Formula, Space group, System, experiment, Functional, Result
HfTiMo2N2, #6, -, -, r2SCAN meta-GGA, lattice parameter along the a axis 4.788 Å; lattice constant b 3.000 Å; unit-cell parameter c 5.315 Å
Nb4Rh5As5, #82, "selenium on the arsenic site (Se_As) (8-fold site), 1 in 15", -, r2SCAN meta-GGA, lattice parameter along the a axis 9.330 Å; unit-cell parameter c 5.944 Å; ⟨d⟩ from the doped site to its 8 NNs 2.792 Å; volumetric strain based on volume per atom 0.142 %
LaIrSiP, P4/nmm, -, -, r2SCAN meta-GGA, lattice parameter along the a axis 4.148 Å; unit-cell parameter c 9.309 Å
Fr4HfTe4, #121, -, -, r2SCAN meta-GGA, lattice parameter along the a axis 7.880 Å; unit-cell parameter c 15.63 Å; ρ_calc 5.410 g/cm³; mean distance to the closest neighbouring atom 3.286 Å; separation of the closest pair of atoms 2.729 Å
Mg2Zn3Ga4, #69, "indium on the gallium site (In_Ga), 1 in 16", -, r2SCAN meta-GGA, lattice parameter along the a axis 5.175 Å; lattice constant b 8.594 Å; unit-cell parameter c 14.10 Å; ⟨d⟩ from the doped site to its 13 NNs 3.070 Å; volumetric strain based on volume per atom 1.407 %
CaIr2SiGe, #129, -, -, r2SCAN meta-GGA, lattice parameter along the a axis 4.171 Å; unit-cell parameter c 9.919 Å
TiSn3S8, #166, "phosphorus on the sulfur site (P_S) (next to 2 Sn and 1 Ti), 1 in 16", -, r2SCAN meta-GGA, lattice parameter along the a axis 7.409 Å; unit-cell parameter c 17.66 Å; ⟨d⟩ from the doped site to its 3 NNs 2.586 Å; volumetric strain based on volume per atom 1.674 %
ZnAg11Nb4S16, #121, -, -, r2SCAN meta-GGA, lattice parameter along the a axis 12.02 Å; unit-cell parameter c 12.17 Å
TiNb3C2P2, #156, "bismuth on the phosphorus site (Bi_P) (next to 3 Nb and 3 Ti), 1 in 8", -, r2SCAN meta-GGA, lattice parameter along the a axis 3.292 Å; unit-cell parameter c 11.71 Å; ⟨d⟩ from the doped site to its 6 NNs 2.725 Å; volumetric strain based on volume per atom 2.740 %
D03 Fe3Ga, Fm-3m, "Ge substituting for Ga, 1 in 8", -, r2SCAN meta-GGA, lattice parameter along the a axis 5.788 Å; ⟨d⟩ from the doped site to its 8 NNs 2.501 Å; volumetric strain based on volume per atom -0.338 %
Li2PtAl, #216, -, a = 5.996 Å (diffraction), r2SCAN meta-GGA, lattice parameter along the a axis 6.014 Å; ρ_calc 7.206 g/cm³; mean distance to the closest neighbouring atom 2.604 Å; separation of the closest pair of atoms 2.604 Å
CaB2S4, #66, "scandium on the calcium site (Sc_Ca), 1 in 6", -, r2SCAN meta-GGA, lattice parameter along the a axis 5.166 Å; lattice constant b 9.781 Å; unit-cell parameter c 9.810 Å; ⟨d⟩ from the doped site to its 8 NNs 2.870 Å; volumetric strain based on volume per atom -1.729 %